Computed values

According to LAK, Sn2HfTiO6 (Amm2, orthorhombic) (uniaxial [001] strain of +2.4%) has an orientationally averaged effective hole mass (harmonic average) of 0.539 mₑ.
According to PBE, HfGeO4 (P-4m2, tetragonal) has a conduction-band effective mass of 0.24 mₑ.
According to MACE-MPA-0 (machine-learned potential), PbCaFeBiO6 (F-43m, cubic) has a mean atomic volume of 13.8 A^3/atom.
According to CHGNet 0.3.0+D3(BJ) (machine-learned potential), InS (C2/m, monoclinic) ((010)-plane biaxial strain: +2%) (remark: doubtful: it relaxed to a cell whose proportions differ from the given one's by over 8%) has a mean atomic volume of 23.7 A^3/atom. In the lab, unstrained InS (Pnnm) shows a volume of 23.29 Å³/atom (diffraction).
According to PET-OMat-S (machine-learned potential), NbW2Mo (Pmmm) (+2.25% shear strain between [100] and [001]) has an elastic strain energy of 2.096 meV atom⁻¹ and a σ_shear of 1.850 GPa.
At the LDA level, Sn2Ge2SeSTe2 (Pm) (-1.5% biaxial strain in the (001) plane) shows an avg. in-plane stress (+ = tension) of -1.316 GPa.
According to r²SCAN+D3(BJ), InGa2Al2As5 (I-4m2, tetragonal) (+3% (001) biaxial strain, out-of-plane dimension fixed) has a conduction-band effective mass of 0.06 mₑ.
According to HSE06, MnSe (I-4m2, tetragonal) ((110)-plane biaxial strain: -2%) has a computed E_gap of 2.66 eV. As measured, unstrained MnSe (NaCl type, Fm-3m) has a band gap of 2.5 eV.
According to LDA, NiCu2Li (P4/mmm, tetragonal) has a ρ_calc of 7.603 g/cc, an average distance from each atom to its closest neighbor of 2.450 Å, an a of 3.507 Å, a lattice parameter c of 3.422 Å and an average distance from the Li site to its 12 nearest neighbors of 2.460 Å.
At the HSE06@PBE level, Rb2AgSbCl6 (Fm-3m, cubic) (in the Cs2AgSbCl6 lattice) shows a computed E_gap of 2.19 eV.
According to PBE, 3R-CuCrO2 (remark: not the ground state) has a magnetic moment per atom of 0.75 μB per atom.
According to PET-OMat-S (machine-learned potential), TaMoRu2Co2 (Imm2, orthorhombic) (remark: without LO-TO splitting) has an ω_max(Γ) of 346 1/cm.
At the GFN1-xTB (tight binding) level, In4N3As (Amm2, orthorhombic) ((010)-plane biaxial strain: -1%) shows a mean atomic volume of 19.2 A^3/atom.
At the PBEsol level, ZrN (P63/mmc) (remark: doubtful) shows an average distance from each atom to its closest neighbor of 2.158 Å and an average distance from the Zr site to its 4 nearest neighbors of 2.187 Å.
According to PET-MAD-S 1.6 (machine-learned potential), In2GaN3 (Cm, monoclinic) ((010)-plane biaxial strain: -1.5%) has a mean atomic volume of 13.8 A^3/atom.
At the vdW-DF-cx level, RbW2O6 (Fm-3m, cubic) shows a mean atomic volume of 13.2 A^3/atom.
At the PBE level, PtSi (Fm-3m) shows a mean atomic volume of 16.1 A^3/atom. Experimentally, PtSi (Pnma) has a volume of 14.95 Å³/atom (diffraction).
According to PET-OMat-S (machine-learned potential), rock-salt TiC ((001)-plane biaxial strain: +0.75%) (remark: without LO-TO splitting) has an ω_max(Γ) of 473 1/cm.
At the PBE level, PbCdS2 (Cm, monoclinic) shows a conduction-band effective mass of 0.66 mₑ.
At the TPSS level, PbSi2CGe2 (P3m1, trigonal) (in the SnSi2CGe2 lattice) shows a density of electronic states g(E) within roughly 0.4 eV on either side of the Fermi level of 0.193 states/eV per atom.
At the PBEsol level, NaBiZr2O6 (Pmm2, orthorhombic) (remark: doubtful) shows an orientationally averaged effective hole mass (harmonic average) of 1.775 mₑ.
According to CHGNet 0.3.0 (machine-learned potential), BaMnGe (P4/nmm, tetragonal) has a mean atomic volume of 30.5 A^3/atom. Measurements on it find a volume of 26.93 Å³/atom (diffraction).
At the PBE+U level, LiEuRh (Pnma, orthorhombic) shows a magnetic moment per atom of 2.33 μB per atom.
According to PBE, m-HfO2 ((001)-plane biaxial strain: +1%) has a mean atomic volume of 11.8 A^3/atom. In the lab, unstrained HfO2 (P21/c) shows a volume of 11.53 Å³/atom (diffraction).
According to revPBE, hexagonal WC has a mean atomic volume of 10.6 A^3/atom. Experiment gives it a volume of 10.32 Å³/atom (diffraction).
According to rigid-ion Morse (force field), SnGeO4 (Cmmm) (+0.5% uniaxial strain along [100]) has a mean atomic volume of 10.7 A^3/atom.
According to PBEsol, Ti3V2N5 (Immm) (-1.5% uniaxial strain along [100], other dimensions held) has a density of electronic states g(E) within roughly 0.2 eV on either side of the Fermi level of 0.600 states/eV per atom, an elastic strain energy of 3.645 meV atom⁻¹ and a σ_uniaxial (tensile > 0) of -8.596 GPa.
At the PBEsol level, Ba2FeMoSe6 (I4/m, tetragonal) (P = 1.5 GPa) (remark: doubtful) shows a mean atomic volume of 23.9 A^3/atom.
According to rev-vdW-DF2, Mo2SSe3 (P3m1) (+3% biaxial strain in the (0001) plane, other dimensions held) has a computed minimum direct band gap of 0.877 eV.
At the PBEsol level, LaYPt4Ga4 (P4mm) (+2% biaxial strain in the (001) plane) shows an a of 4.239 Å, a lattice parameter c of 10.38 Å, a ρ_calc of 11.46 g/cc, an average distance from each atom to its closest neighbor of 2.626 Å, a d_min(Ga–first shell) of 2.402 Å and a maximum distance from Ga to its first-shell neighbors of 2.545 Å.
According to Stillinger-Weber (force field), Hg4Se3Te (Pmm2, orthorhombic) has a G_Hill of 17.25 GPa, an isotropic Young's modulus in the Voigt–Reuss–Hill (VRH) scheme of 46.29 GPa, a νH of 0.342, a longitudinal sound velocity vl (polycrystalline) of 2.953 km/s, a transverse wave speed cT in a polycrystalline solid of 1.448 km/s and a θD^el of 156.8 K.
According to PBE, beta-Mn2V2O7 (C2/m) (-1.2% uniaxial strain along [010]) has a mean atomic volume of 12.6 A^3/atom. When unstrained Mn2V2O7 (C2/m) is measured, the volume is 12.85 Å³/atom (diffraction).